## SnSi2Ge3 [Imm2], -3% uniaxial strain along [010]
GW (G0W0 from PBEsol) results
calculated smallest valence-to-conduction band gap at the same k-point: 0.934 eV

## Lu₂Si₂O₇ [Fd3̄m], +1% uniaxial strain along [110], other dimensions held
MS2 results
calculated smallest valence-to-conduction band gap at the same k-point: 5.564 eV
measured: unstrained Lu2Si2O7 (C2/m): optical gap = 7.15 eV (10 K, exciton peak in synchrotron VUV luminescence excitation)

## HgSO₄ [F4̄3m]
AM05 results
calculated smallest valence-to-conduction band gap at the same k-point: 1.554 eV

## w-BN [P6₃mc], -0.75% biaxial strain in the (0001) plane
GW (G0W0 from PBE) results
calculated smallest valence-to-conduction band gap at the same k-point: 10.31 eV
measured: BN (hexagonal (layered), P63/mmc): smallest direct gap = 6.42 eV (film, 300 K, photocurrent excitation spectroscopy)

## CaPbHf₂O₆ [P4/mmm]
DFT-HSE06 results
calculated smallest valence-to-conduction band gap at the same k-point: 4.177 eV

## Y₂SSe₂ [P6̄m2], -1% biaxial strain in the (0001) plane
HSE06@PBE results
calculated smallest valence-to-conduction band gap at the same k-point: 2.623 eV

## 3R-MoS₂, at 6 GPa
GW (G0W0 from PBE) results
calculated smallest valence-to-conduction band gap at the same k-point: 2.130 eV

## ScTaO₄ [P4̄m2]
DFT-HSE06 results
calculated smallest valence-to-conduction band gap at the same k-point: 4.405 eV

## CdTiO₃ [R3c]
DFT-PBE results
calculated smallest valence-to-conduction band gap at the same k-point: 2.555 eV
measured: CdTiO3 (Pnma): band gap = 2.8 eV (powder, diffuse reflectance)

## Ge2SSe [Pmn21], +3% biaxial strain in the (010) plane, other dimensions held
rev-vdW-DF2 results
calculated smallest valence-to-conduction band gap at the same k-point: 1.169 eV
measured: unstrained Ge2SSe (alloy, Pnma): smallest direct gap = 1.38 eV (polarised absorption and photoreflectance)

## WMo₃S₈ [P6̄m2], +2% biaxial strain in the (0001) plane
WC results
calculated smallest valence-to-conduction band gap at the same k-point: 1.346 eV

## TeSe₁₁ [C2], +2.4% biaxial strain in the (001) plane, other dimensions held
HSE06@PBE results
calculated smallest valence-to-conduction band gap at the same k-point: 1.075 eV

## BiSbTe3, sheet, -1.5% biaxial strain in its plane
PBE+D3 results
calculated smallest valence-to-conduction band gap at the same k-point: 1.073 eV

## SiGe [Pm]
HSE06@PBE results
calculated smallest valence-to-conduction band gap at the same k-point: 0.857 eV

## InAl₃P₂As₂ [Pm], +2.4% biaxial strain in the (001) plane
GW (G0W0 from PBE) results
calculated smallest valence-to-conduction band gap at the same k-point: 1.823 eV

## CaTe [Fm-3m], on the lattice of SrTe
DFT-HSE06 results
calculated smallest valence-to-conduction band gap at the same k-point: 3.272 eV

## YGaO₃ [R32], on the lattice of YAlO3
DFT (LDA) results
calculated smallest valence-to-conduction band gap at the same k-point: 3.714 eV

## Ca₃SiSe [P3m1]
GW (G0W0 from PBE) results
calculated smallest valence-to-conduction band gap at the same k-point: 1.661 eV

## Ge₄Te₃Se, freestanding sheet
DFT-PBE results
calculated smallest valence-to-conduction band gap at the same k-point: 0.944 eV

## ZnSO₄ [Pnma], -0.8% uniaxial strain along [010]
HSE06@PBE results
remark: doubtful: the cell may not be fully relaxed
calculated smallest valence-to-conduction band gap at the same k-point: 6.259 eV

## WMoO₆ [P2₁], -2.25% uniaxial strain along [010]
PW91 results
calculated smallest valence-to-conduction band gap at the same k-point: 1.252 eV

## CuBr-V, at 2 GPa
DFT-PBEsol results
calculated smallest valence-to-conduction band gap at the same k-point: 0.176 eV
measured: CuBr (F-43m) at ambient pressure: band gap = 3.0 eV

## Tl₃NbSe₄ [I4̄3m], +2% biaxial strain in the (110) plane
HSE06@PBE results
calculated smallest valence-to-conduction band gap at the same k-point: 2.695 eV

## InAlO₃ [R3c]
DFT-HSE06 results
calculated smallest valence-to-conduction band gap at the same k-point: 4.084 eV

## CaMgCl₄ [P4/mmm]
DFT-PBEsol results
calculated smallest valence-to-conduction band gap at the same k-point: 3.250 eV

## Y₃GaN₄ [Cmmm]
HSE06@PBE results
calculated smallest valence-to-conduction band gap at the same k-point: 1.792 eV

## HfSnSSe₃ [P3m1], +2% biaxial strain in the (0001) plane
GW (G0W0 from LDA) results
calculated smallest valence-to-conduction band gap at the same k-point: 1.559 eV

## Sr3HfZrO7 [I4mm]
HSE03 results
calculated smallest valence-to-conduction band gap at the same k-point: 4.867 eV

## wurtzite ZnO [P63mc], -1% uniaxial strain along [1-100]
HSE06@PBE results
calculated smallest valence-to-conduction band gap at the same k-point: 2.662 eV
measured: unstrained ZnO (wurtzite, P63mc): band gap = 3.35 eV (300 K, direct)

## cubic HfO₂ [Fm3̄m]
AM05 results
calculated smallest valence-to-conduction band gap at the same k-point: 3.710 eV
measured: HfO2 (phase not stated): smallest direct gap = 5.9 eV

## InAlSb2 [Pmc21]
r²SCAN0 results
calculated smallest valence-to-conduction band gap at the same k-point: 2.163 eV

## BaFCl [F-43m]
GW (G0W0 from PBEsol) results
calculated smallest valence-to-conduction band gap at the same k-point: 8.594 eV